Benchmark for Na2Pd(SeO4)2 (P-1)

Volume
- calculated, DFT (r2SCAN): 14.9 Å³/atom
- calculated, the RPA on the volume (on PBEsol's orbitals): 14.87 Å³/atom
- calculated, DFT (PBE): 16.01 Å³/atom
- lab: 14.77 Å³/atom (193 K, diffraction)